Simulation summary

compound; space group; theory; modulus of rigidity (G) [GPa]; Young's modulus (Y) [GPa]; ν; density [g/cm3]; K [GPa]; universal elastic anisotropy (A_U); experiment
trigonal InTi3CN; P-3m1; DFT-r2SCAN; 120; 290; 0.21; 6.04; 168; 0.05; -
orthorhombic Al4Cu2Rh; Cmmm; DFT-r2SCAN; 90.5; 224; 0.24; 5.63; 141; 0.18; -
orthorhombic Ca3SbTe; Cmce; r2SCAN+rVV10; 25.4; 62.4; 0.23; 3.88; 37.3; 0.38; -
tetragonal Ga2PdRhSr; P4/nmm; DFT-r2SCAN; 18.6; 52.6; 0.41; 7.46; 97.0; 2.7; -
monoclinic Zn13Rh; C2/m; DFT-r2SCAN; 45.7; 120; 0.31; 7.93; 105; 0.55; -
monoclinic As2S3O12; P2_1/c; r2SCAN+rVV10; 9.7; 25.7; 0.32; 3.14; 20.3; 4.6; -
monoclinic W2Y2O7; C2/m; r2SCAN+U; 95.6; 246; 0.29; 7.98; 193; 0.06; -
tetragonal Pt5PdP; P4/mmm; DFT-r2SCAN; 51.5; 144; 0.40; 17.3; 237; 2.9; -
orthorhombic SnAu2BaSe4; I222; r2SCAN+rVV10; 10.9; 29.4; 0.35; 6.96; 31.1; 1.5; -
tetragonal Ga2RhTi3; P4/mmm; DFT-r2SCAN; 70.1; 181; 0.29; 6.96; 141; 0.16; -
orthorhombic Sn3Zn3Y2; Pmmm; DFT-r2SCAN; 31.8; 82.3; 0.30; 6.95; 66.7; 0.17; -
monoclinic Sc7C2Cl10; C2/m; DFT-r2SCAN; 25.5; 61.6; 0.21; 2.97; 33.7; 0.71; -
cubic CuY; Pm-3m; DFT-r2SCAN; 37.3; 96.0; 0.29; 6.10; 75.1; 0.01; Poisson's ratio = 0.3 (from measured elastic constants), bulk modulus = 70.1 GPa (single crystal, from measured single-crystal elastic constants)
Sc2GeSe; R-3m; DFT-r2SCAN; 50.6; 125; 0.24; 4.80; 79.7; 0.43; -
orthorhombic Al4Ga4Ba3; Immm; DFT-r2SCAN; 32.8; 79.5; 0.21; 4.58; 44.9; 0.36; -
Cr2Ni5Rh2; C2/m; DFT-r2SCAN; 101; 259; 0.28; 9.45; 199; 0.86; -
rhombohedral Rh9Y4Si5; R-3m; DFT-r2SCAN; 86.4; 223; 0.29; 8.06; 175; 0.21; -
hexagonal Ni12Tb2P7; P-6; DFT-r2SCAN; 79.5; 209; 0.31; 8.02; 186; 0.02; -
trigonal InScPbBr6; P312; r2SCAN+rVV10; 4.4; 12.4; 0.39; 4.47; 17.3; 3.8; -
cubic Ga12RhY4; Im-3m; DFT-r2SCAN; 58.3; 144; 0.23; 6.86; 89.0; 0.00; -
tetragonal ZnPtRhHf; I-4m2; DFT-r2SCAN; 78.6; 209; 0.33; 14.5; 201; 0.85; -
Ca2BiSbO6; R-3; DFT-r2SCAN; 62.3; 161; 0.29; 5.98; 128; 0.40; -
monoclinic BiAgBa2O6; C2/m; DFT-r2SCAN; 26.7; 72.0; 0.35; 7.27; 56.2; 4.5; -
orthorhombic ZnCo3Ti4; Pmmm; DFT-r2SCAN; 77.8; 199; 0.28; 6.51; 148; 0.48; -